Calculations on hexagonal TaWC₂ (space group P6̄m2) with BLYP yield a V/N of 11.4 Å³ per atom.

Experimentally, unstrained Li2S (Fm-3m) has a = 5.723 Å (diffraction) and a density of 1.66 g/cm³. With DFT-PBEsol, we obtain for antifluorite lithium sulfide (under uniaxial strain of -2% in the [111] direction) a cell length a of 5.632 Å, a ρ of 1.709 g/cm³, a nearest-neighbor distance averaged over all atoms of 2.412 Å, a minimum distance from Li to its nearest neighbors of 2.412 Å, a first-shell Li bond distance (max.) of 2.448 Å and an average transverse strain of 0.385 %.

With DFT-PBEsol, we obtain for α-quartz silica (+1.5% (0001) biaxial strain) a (0001) out-of-plane strain of -0.177 %.

With DFT-PBEsol, we obtain for PtCu3 (space group Pm-3m) (at 9 GPa) an unscreened plasma energy averaged over polarisation directions of 6.785 eV and a directionally averaged resistivity–mean free path product of 8.270 10⁻¹⁶ Ω m².

In experiments on CuI (F-43m), the hole mass is 1.4 m_e (from emission band temperature shift, exciton-electron collision emission). Calculations on γ-CuI (space group F-43m) with DFT-PBE yield a hole conductivity effective mass (directional harmonic mean) of 0.426 m₀.

With DFT-PBEsol, we obtain for rock salt calcium telluride (space group Fm3̄m) a calculated lowest direct bandgap of 2.451 eV.

When Au (Fm-3m) at ambient pressure is measured, the plasma energy is 9.1 eV (Drude model parameter). With DFT-PBEsol, we obtain for Au (gold) (at 8 gigapascals) a density of states within about 0.2 eV of the Fermi energy of 0.276 states/eV per atom, a mean Fermi speed of 13.55 10⁵ m/s, an unscreened plasma energy averaged over polarisation directions of 9.123 eV and a directionally averaged resistivity–mean free path product of 8.136 10⁻¹⁶ Ω m².

In the lab, unstrained BN (F-43m) shows a volume of 5.91 Å³/atom (diffraction). With DFT-PBEsol, we obtain for w-BN (space group P63mc) (-3.6% biaxial strain in the (10-10) plane) a V/N of 5.5 Å³ per atom.

Calculations on BaZn (space group Pm-3m) with PET-OMat-S (machine-learned potential) yield a V/N of 35.1 Å³ per atom.

Calculations on hcp Hf (space group P63/mmc) (at 1.5 GPa) with DFT-PBE yield a density of states within about 0.2 eV of the Fermi energy of 0.781 states/eV per atom and a mean Fermi speed of 3.710 10⁵ m/s.

Calculations on orthorhombic BeCdSeTe (space group Pmm2) with DFT-PBEsol yield a cell length a of 4.022 Å, a length of lattice vector b of 4.110 Å, a c lattice constant of 6.005 Å, a ρ of 5.487 g/cm³ and a nearest-neighbor distance averaged over all atoms of 2.425 Å.

Calculations on tetragonal LuAu₂ (space group I4/mmm) with PET-OMAD-S (machine-learned potential) yield a stiffness matrix element C44 of 41.61 GPa, a Voigt-Reuss-Hill Poisson ratio ν_VRH of 0.331, a longitudinal acoustic velocity (polycrystalline average) of 3.194 km/s, a speed of sound (shear waves, polycrystal) of 1.607 km/s and a θD^el of 199.5 K.

With DFT-PBEsol, we obtain for sulvanite copper niobium selenide (space group P4̄3m) an effective mass of electrons of 1.05 m₀.

With DFT-PBEsol, we obtain for tetragonal LiAgSb₂ (space group P4/nmm) a formation enthalpy of -0.16 eV per atom.

With PET-OMat-S (machine-learned potential), we obtain for cubic V₃CdN (space group Pm3̄m) (with the lattice vectors of Ni₃CdN) a longitudinal acoustic velocity (polycrystalline average) of 7.304 km/s, a speed of sound (shear waves, polycrystal) of 3.259 km/s and a θD^el of 486.0 K.

Calculations on trigonal TaTiMo (space group P3m1) with optB88-vdW yield a density of states within about 0.2 eV of the Fermi energy of 1.165 states/eV per atom.